First-principles data

As measured, C4H5NO3 (P212121) has a volume of 9.60 Å³/atom (295 K, diffraction). We ran r²SCAN+rVV10 on C4H5NO3 (space group P212121) and found that its atomic volume is 9 Å³ per atom.